DFT results

* Cs2MgH4 (I4/mmm), uniaxial strain ∥ [100]: +1.6%: r²SCAN volume 19.7 Å³ per atom [lab value: unstrained Cs2MgH4 (Pnma): volume = 23.59 Å³/atom (diffraction)]